Simulation summary

According to DFT (PBEsol), zinc-blende titanium monocarbide (F-43m) has a V/N of 12.9 A^3/atom. Measurements on TiC (Fm-3m) find a volume of 10.13 Å³/atom (diffraction). At the PET-OMat-S (machine-learned potential) level, BiO3Rb (Pm-3m) (uniaxially strained by -0.8% along [110]) shows a V/N of 16.3 A^3/atom.